DFT results

Calculations on Al(In)^{0} (site 1 of 2) in ordered In0.5Al0.5As (space group Ima2, No. 46) (32-atom cell) with HSE06 yield a calculated maximum gap around the Fermi energy of 1.284 eV and a calculated energy gap between occupied and unoccupied states of 1.284 eV. Calculations on an isolated sheet of GeSb2Te4 (space group R3m, No. 160) (1 layer) with r²SCAN (remark: doubtful) yield a VBM depth below vacuum of 5.19 eV. With LDA, we obtain for P substituting for Te (site 1 of 4) in SnGe4SeTe4 (space group Cm) (1 in 12) a calculated maximum gap around the Fermi energy of 0.245 eV and a calculated energy gap between occupied and unoccupied states of 0.000 eV. With r²SCAN, we obtain for Fe3CoPdNi(010) (space group Cm, No. 8) (5.4 Å film) a vacuum work function of 4.63 eV. With r²SCAN, we obtain for the (100) surface of rutile-type ZrO2 (space group P42/mnm) (9.8 Å film) (remark: doubtful: it includes the strain energy of another functional's geometry) a γ_surf of 1.31 J/m^2. In experiments on ZrO2 (amorphous), the mean surface energy is 0.5 J/m² (surface in air, drop solution calorimetry). With r²SCAN, we obtain for S(C) (site 3 of 3) in Hf3Nb2C5 (space group C2/m, No. 12) (1 in 15) a substitution energy E_sub of -0.29 eV. With r²SCAN, we obtain for the (001) surface of Ag (space group Fm-3m) (4.1 Å film) a vacuum work function of 4.39 eV. When it is measured, the work function is 4.64 eV (fcc, single crystal, (001) face). Calculations on the (010) surface of H-LaBO3 (space group P21/m) (7.7 Å film) with HSE06+D3(BJ) yield an EA of 2.01 eV. With AM05, we obtain for S(Sb)^{0} in Tl3SbS3 (space group R3m, No. 160) (28-atom cell, from the pure elements) (remark: doubtful: it includes the strain energy of another functional's geometry) a ΔE_f of 1.59 eV. Calculations on MgCd2Zn2HgO6 (space group Cm, No. 8) with PBE0 yield a calculated bandgap energy of 2.06 eV. With PBE+D3(BJ), we obtain for ordered NbS1.25Te0.75 (space group Cm, No. 8) a volume of 21.2 Å3/atom. Calculations on the (110) surface of elpasolite Cs2KScCl6 (space group Fm-3m) (7.8 Å film) with GGA-PBE yield a calculated smallest direct gap of 4.104 eV. With PBE+D3(BJ), we obtain for a neutral W vacancy (site 3 of 4) in W4Se7Te (space group P3m1) (36-atom cell, from the pure elements) a ΔE_f of 3.46 eV. With LDA, we obtain for a vanadium dopant on a Zr site in ZrWC2 (space group R-3m, No. 166) (1 in 7) a N(E) within ~0.4 eV of E_F of 0.357 states/eV per atom. With Stillinger-Weber (force field), we obtain for ordered HgTe0.5Se0.5 (space group P-4m2, No. 115) a θ_D^el of 149.6 K. Calculations on CsYHgSe3(110) (space group Cmcm, No. 63) (8.1 Å film) with HSE06@PBE yield a calculated smallest direct gap of 3.111 eV. In experiments on bulk CsYHgSe3 (orthorhombic, Cmcm), the band gap is 2.54 eV (single crystal, (001) face, measured on (001) crystal face). With r²SCAN, we obtain for the (10-10) surface of wurtzite GaP (space group P63mc) (16.6 Å film) a γ_surf of 0.79 J/m^2. Experiment gives GaP (F-43m) a surface energy of 0.94 J/m² ((110) face, fracture energy, fracture experiments). With GGA-PBEsol, we obtain for a slab cut parallel to the (010) plane of FeSb2 (about 13 Å thick, with As for the outermost Sb) a magnetic moment per atom of 0.19 μ_B/atom. With SCAN, we obtain for V(P)^{0} (site 1 of 2) in ordered AlP0.4As0.6 (space group R3m, No. 160) (40-atom cell) (remark: doubtful: the moment doesn't fit the electron count, so bands are partly filled on this k-mesh) a total spin magnetic moment of the cell of 0.778 Bohr magnetons and a maximum local spin moment of 0.052 Bohr magnetons. Calculations on InGaNAs (space group R3m, No. 160) with RPBE yield a calculated bandgap energy of 0.00 eV. Calculations on Si substituting for As (site 3 of 4) in Ga5AlAs6 (space group R3) (1 in 12) with GGA-PBEsol yield a calculated maximum gap around the Fermi energy of 0.400 eV and a calculated energy gap between occupied and unoccupied states of 0.000 eV. With GGA-PBE, we obtain for a sheet of TaAsBr a calculated energy gap between occupied and unoccupied states of 0.000 eV. Calculations on Sn2GeSi (space group P3m1) with GGA-PBE yield a single-crystal elastic constant C33 of 103.5 GPa, a single-crystal elastic constant C44 of 24.77 GPa, a Poisson's ratio (Hill) of 0.253 and a Vickers hardness H_V from an empirical formula of 4.109 GPa. Calculations on ordered Hf0.75Ti0.25C(11-20) (space group R-3m, No. 166) (6.4 Å film) with GGA-PBE (remark: doubtful: it includes the strain energy of another functional's geometry) yield a γ_surf of 3.51 J/m^2. Calculations on In2GeSiO7 (space group Cm, No. 8) with revPBE (remark: doubtful: it includes the strain energy of another functional's geometry) yield a formation enthalpy of -1.67 eV atom⁻¹. Calculations on cubic AlN(110) (space group F-43m, No. 216) (18.5 Å film) with LDA yield an EA of 3.09 eV. Experimentally, AlN (phase not stated) has an electron affinity of 1.9 eV (clean surface, approximate). With HSE06+D3(BJ)-ATM, we obtain for baddeleyite-type TiO2(001) (space group P2_1/c, No. 14) (5.0 Å film) a VBM depth below vacuum of 8.50 eV. In the lab, TiO2 (P42/mnm) shows an ionisation energy of 7.57 eV (single crystal, (001) face, UPS work function plus XPS valence-band edge). Calculations on SnGe2Si11C2 (space group Cm) with GGA-PBE yield a volume of 19.0 Å3/atom. With r²SCAN, we obtain for V(O)^{0} in ZrSiO (space group P4/nmm, No. 129) (24-atom cell) an average outward relaxation of the first-neighbor shell around the defect of 0.026 Å and a largest atomic shift in the host crystal of 0.074 Å. With GGA-PBE, we obtain for S(P) in ordered AlP0.2As0.8 (space group R3m, No. 160) (1 in 4) a substitution energy E_sub of 0.44 eV. With GGA-PBE, we obtain for V(Hf)^{0} in Hf3InN4 (space group Pm-3m, No. 221) (32-atom cell) a N(E) within ~0.4 eV of E_F of 0.190 states/eV per atom. Calculations on WSSe (space group P3m1, No. 156) with HSE06@PBE yield a calculated bandgap energy of 0.89 eV. Experimentally, WSSe (P3m1) has an optical gap of 1.84 eV (film, 1 layer, photoluminescence band centre).